DFT results

Neutral Se_Ga (next to 1 Ga and 3 Te) in a sheet of ordered GaTe0.5Se0.5 (64-atom supercell) was studied in PBE+D3 (remark: doubtful), where its workfunction equals 4.92 eV.
Be_Al (site 3 of 3) in ordered Ga0.5Al0.5As (No. 156) (1 out of 12) was studied in PET-OMat-S+D3(BJ) (machine-learned potential), where its substitution energy equals 0.74 eV.
Neutral V_O in α-quartz SiO2 (No. 152) (silicon-rich, 27 atoms/cell) was studied in PBEsol+D3 (remark: doubtful: it includes the strain energy of another functional's geometry), where its formation energy equals 1.18 eV.
Within LDA+SOC, Sb_S in PtSnSSe3 (No. 156) (1 out of 4) is found to have a DOS within ~0.4 eV of EF of 0.260 states/eV per atom.
Within GGA-PBEsol, the (0001) surface of C40 VSi2 (P6422) (10.5 Å film) is found to have a mean nearest-neighbour distance of 2.467 Å, a distance between the top and bottom atomic planes of the slab of 8.535 Å and a minimum distance between any two atoms of 2.424 Å.
Within r²SCAN, Zr2Sr3BaO8 (No. 38) is found to have a ΔEf of -3.42 eV/atom.
Measurements on InAs0.5Sb0.5 (alloy, zinc blende, F-43m) find a band gap of 0.11 eV (film, 5 K, magneto-infrared transmission). Within revPBE+D3(BJ), the (11-20) facet of ordered InAs0.5Sb0.5 (No. 156) (6.8 Å thick film) is found to have a computed Eg^dir of 1.106 eV.
Within GGA-PBE, Si_B in a sheet of BP (1 out of 16) is found to have a maximum atom-resolved spin moment of 0.140 μB.
Within r²SCAN, NiCoB (No. 46) is found to have a lattice parameter a of 4.177 Å, a lattice parameter b of 4.967 Å and a lattice constant c of 4.964 Å.
Within GGA-PBE, the (11-20) facet of CuPt-ordered In0.5Ga0.5Sb (No. 160) (11.2 Å thick film) is found to have a conduction band minimum below the vacuum level of 3.97 eV.
Neutral V_Al in jadeite (AlNaSi2O6) (No. 15) (40-atom supercell, elemental reference states) was studied in PBEsol+D3(BJ) (remark: doubtful: it includes the strain energy of another functional's geometry), where its formation energy equals 13.59 eV.
Within GGA-PBE, the (110) facet of PtVSi (No. 216) (8.2 Å thick film) is found to have a mean nearest-neighbour distance of 2.465 Å, a distance between the top and bottom atomic planes of the slab of 6.287 Å and a minimum distance between any two atoms of 2.385 Å.
Within LDA, Pd_Ru in Al2NiRu (No. 123) (doped with 25% palladium) is found to have a DOS within ~0.4 eV of EF of 0.335 states/eV per atom.
Within GGA-PBEsol, the (010) facet of V2Hf2CN3 (No. 12) (6.1 Å thick film) is found to have a surface formation energy of 2.78 J m-2.
Within GGA-PBE, neutral F_i in TiSi2O6 (No. 21) (36-atom supercell) is found to have a computed widest DOS gap near the Fermi level EF of 3.759 eV and a computed energy gap between occupied and unoccupied states of 0.055 eV.
Si16C15N (No. 217) was studied in GGA-PBE, where its computed widest DOS gap near the Fermi level EF equals 1.192 eV and its computed energy gap between occupied and unoccupied states equals 0.000 eV.